DFT results

At the r2SCAN+rVV10 level, BaGe2S5 [C2, No. 5] shows a magnetic moment of 0.00 μB/atom. According to DFT (r2SCAN), Au3Rb3Sb2 [R-3m, No. 166] has a ρ of 6.69 g/cm^3 and a formation energy with respect to competing phases of -36 meV atom⁻¹. At the DFT (r2SCAN) level, Mo2VN3 [P6_3/mmc, No. 194] shows an elastic shear modulus of 205 GPa and a modulus of elasticity in tension of 507 GPa. At the hybrid DFT (HSE06) level, Cu3AsS4 [I-42m] shows a computed minimum vertical gap between the valence and conduction bands of 0.90 eV. In the lab, Cu3AsS4 (I-42m) shows a band gap of 1.2 eV. According to r2SCAN+rVV10, HgIBr (mercury(II) bromide iodide) [P2_13, No. 198] has a formation energy per atom of -0.38 eV/atom. According to DFT (r2SCAN), MgBa3ON2 [P4/mmm, No. 123] has a ρ of 4.95 g/cm^3, a formation energy with respect to competing phases of 154 meV atom⁻¹ and a cohesive energy of 4.03 eV/atom. At the DFT (r2SCAN) level, MnLi2OSe [Imma, No. 74] shows a ρ of 4.13 g/cm^3, a formation energy with respect to competing phases of -5 meV atom⁻¹ and a cohesive energy of 3.97 eV/atom. According to r2SCAN+rVV10, PbBaNa2 [Fm-3m, No. 225] has a K0 of 22 GPa. At the HSEsol level, Hf2BiRbO6 [Cm, No. 8] shows a formation energy per atom of -2.77 eV/atom. At the DFT (r2SCAN) level, LiBO2 (lithium metaborate) [Cmc2_1, No. 36] shows a ρ of 2.17 g/cm^3, a formation energy with respect to competing phases of 21 meV atom⁻¹ and a cohesive energy of 5.90 eV/atom. Measurements on LiBO2 (P21/c) find a density of 2.18 g/cm³. According to r2SCAN+rVV10, AuPtCe [C2/m, No. 12] (remark: the magnetic order is undecided) has a magnetic moment of 0.00 μB/atom. According to DFT (r2SCAN), CuPtPd2 [Imma, No. 74] has a centroid of the occupied copper d states of -2.00 eV. According to DFT (r2SCAN), TaMgLi3O5 [P-1, No. 2] has a computed bandgap energy of 5.01 eV. According to hybrid DFT (HSE06), Mg2AlO5B [P2/m, No. 10] has a computed minimum vertical gap between the valence and conduction bands of 7.21 eV. At the DFT (r2SCAN) level, KN3 [R-3m] shows a ρ of 1.65 g/cm^3, a formation energy with respect to competing phases of 23 meV atom⁻¹ and a cohesive energy of 3.97 eV/atom. As measured, KN3 (body-centred tetragonal, I4/mcm) has a density of 2.04 g/cm³. According to r2SCAN+rVV10, TlCsCl2 [Imma, No. 74] has a formation energy per atom of -1.76 eV/atom. According to r2SCAN+rVV10, Ba4Sb2B2Se9 [P2/m, No. 10] has a computed minimum vertical gap between the valence and conduction bands of 0.48 eV. At the r2SCAN+rVV10 level, TiSiAs [I4/mmm, No. 139] shows a ρ of 5.31 g/cm^3, a formation energy with respect to competing phases of 107 meV atom⁻¹, a cohesive energy of 4.88 eV/atom and an electronic DOS g(EF) of 0.28 per eV per atom. At the DFT (r2SCAN) level, SrN (strontium mononitride) [C2/m, No. 12] shows a magnetic moment of 0.00 μB/atom. At the DFT (r2SCAN) level, Cu3Mg2O6 [P1] shows a volume per atom of 10.8 Å³/atom. At the r2SCAN+rVV10 level, CuZr5Sb3 [P6_3/mcm, No. 193] shows a formation energy per atom of -0.80 eV/atom. According to DFT (r2SCAN), WTi2MgPb4O12 [I4/mmm, No. 139] has a ρ of 8.81 g/cm^3, a formation energy with respect to competing phases of 26 meV atom⁻¹ and a cohesive energy of 5.52 eV/atom. At the hybrid DFT (HSE06) level, Ca2C [Fm-3m, No. 225] shows a computed minimum vertical gap between the valence and conduction bands of 0.82 eV. At the DFT (r2SCAN) level, VNiSb [F-43m] shows a volume per atom of 16.8 Å³/atom.